Simulation summary

With LDA, we obtain for WRh (P4/nmm) a theoretical band gap of 0.00 eV. As measured, WRh (phase not stated) has a band gap of 0 eV (a metal, no gap).

With PBEsol, we obtain for AgCuZr (P4/nmm) (lattice parameters set to ZrPdAg values) a resistivity times mean free path, ρλ (along c) of 16.22 10⁻¹⁶ Ω m².

Calculations on AgRu₂ (P6̄m2) with r2SCAN yield a net moment of 0.19 μB/atom.

With r2SCAN, we obtain for SnInAg (R3̄m) a volume of 24.6 Å³/atom.

Calculations on CdZn2S3 (Cc) with PBEsol yield a lowest optical phonon at the zone centre (negative if imaginary) of 53.81 cm⁻¹, a mean electronic relative permittivity of 6.221 and a long-wavelength refractive index (mean over directions) of 2.494.

Calculations on Sc₂CdO₄ (P4̄2m) with HSE06+BSE yield a refractive index at 589 nm with excitons of 1.993.

Calculations on InCrO2 (R-3m) (+1.5% biaxial strain in the (11-20) plane) with LDA yield a net moment of 0.72 μB/atom.

With PBEsol, we obtain for CoNiTa₄ (I422) (uniaxial strain ∥ [001]: +1%) a density of states within about 0.2 eV of the Fermi level of 0.942 states/eV per atom, an energy relative to the unstrained cell of 1.554 meV/atom and a uniaxial stress, positive in tension of 3.223 GPa.

Calculations on Rh2O3(II)-type indium(III) oxide with r2SCAN (remark: without LO-TO splitting) yield a top optical phonon of 619 cm-1. In the lab, In2O3 (cubic bixbyite, Ia-3) shows a highest zone-centre phonon of 628 cm⁻¹ (powder, 300 K, Raman scattering).

Calculations on HfSr₂Se₄ (Pbam) with r2SCAN yield an energy of formation of -1.99 eV/atom.

Calculations on RhRbTe₂ (R3̄m) with PBEsol yield an elastic Debye temperature of 208.8 K.

Calculations on ordered Ba₀.₅Ca₀.₅S (R3̄m) (under biaxial strain of +0.8% in the (0001) plane) with PET-MAD-S 1.6 (machine-learned potential) yield a lowest optical phonon at the zone centre (negative if imaginary) of 107.2 cm⁻¹.

With PBEsol, we obtain for In₂Ga₅As₄Sb₃ (R3m) an energy of formation of -0.16 eV/atom.

With PET-OMat-S (machine-learned potential), we obtain for hexagonal cadmium sulphide (uniaxial strain ∥ [11̄00]: -1.5%) a volume of 26.1 Å³/atom. Experimentally, unstrained CdS (P63mc) has a volume of 25.12 Å³/atom (diffraction).

With PET-MAD-S 1.6 (machine-learned potential), we obtain for PdMgTe (F4̄3m) a lowest optical phonon at the zone centre (negative if imaginary) of 124.8 cm⁻¹.

Calculations on GaIn₂AsSb₂ (P3m1) (under biaxial strain of +0.75% in the (0001) plane) with SevenNet-0+D3(BJ) (machine-learned potential) yield an energy relative to the unstrained cell of 0.647 meV/atom and a mean in-plane stress, positive in tension of 0.455 GPa.

With LDA, we obtain for SnZrTiS₂Se₄ (Cm) (remark: doubtful: the gap is so narrow that the bands may be crossed or inverted) a theoretical band gap of 0.03 eV.

With AM05, we obtain for tellurium (Te) (Pm3̄m) a volume of 31.4 Å³/atom. In experiments on Te (P3121), the volume is 33.94 Å³/atom (diffraction).

Calculations on K₂H₆PbO₆ (R3̄) with r2SCAN (remark: without LO-TO splitting) yield a top optical phonon of 3464 cm-1.

With PET-MAD-S 1.6 (machine-learned potential), we obtain for SnCd₄Se₅ (I4/mmm) (uniaxial strain ∥ [110]: -1%) an energy relative to the unstrained cell of 0.735 meV/atom and a uniaxial stress, positive in tension of -0.975 GPa.

Calculations on Hg4CdSeTe4 (R3m) (+3.6% shear strain between [11-20] and [0001]) with Stillinger-Weber (force field) yield an energy relative to the unstrained cell of 1.905 meV/atom and a shear stress of 0.521 GPa.

With r2SCAN+rVV10, we obtain for Y2ScRh3Ni3In3 (Imm2) (+1% biaxial strain in the (010) plane) a density of states within about 0.4 eV of the Fermi level of 0.638 states/eV per atom, an energy relative to the unstrained cell of 2.122 meV/atom and a mean in-plane stress, positive in tension of 1.953 GPa.

With LDA, we obtain for α-GeTe (R3m) (+1% uniaxial strain along [1-100], other dimensions held) a lowest optical phonon at the zone centre (negative if imaginary) of 78.94 cm⁻¹.

Calculations on CoNi2Cu (P4/mmm) (on the lattice of CoPt2Cu) with SCAN yield a net moment of 0.81 μB/atom.

Calculations on ZnCsSb (P6₃/mmc) with PBEsol yield an elastic constant C13 of 7.73 GPa, an elastic constant C33 of 39.26 GPa, an elastic constant C44 of 11.99 GPa, a Poisson's ratio (Hill average) of 0.227, a longitudinal speed of sound in a polycrystal of 3.182 km/s and a transverse speed of sound in a polycrystal of 1.891 km/s.

With TM, we obtain for cubic aluminum arsenide (under biaxial strain of -0.75% in the (110) plane) an energy relative to the unstrained cell of 1.232 meV/atom and a mean in-plane stress, positive in tension of -1.161 GPa.

With LDA, we obtain for BiInO3 (Pna21) (+0.5% biaxial strain in the (010) plane) a theoretical smallest direct gap of 3.000 eV.

Calculations on CaYS2 (P4/mmm) with PET-MAD-S 1.6 (machine-learned potential) yield a lowest optical phonon at the zone centre (negative if imaginary) of 100.9 cm⁻¹.

Calculations on Al₆GaSb₇ (I4̄m2) with PBEsol yield a volume of 29.1 Å³/atom.

Calculations on ordered Al₀.₅In₀.₅N (Pmc2₁) with r2SCAN yield a bulk modulus of 173 GPa.

With PBEsol, we obtain for ordered AlP₀.₇₅As₀.₂₅ (P4̄m2) a long-wavelength refractive index (mean over directions) of 2.935.

With PET-OMAD-S (machine-learned potential), we obtain for ZnBe₃SeTe₃ (R3m) (remark: without LO-TO splitting) a top optical phonon of 530 cm-1.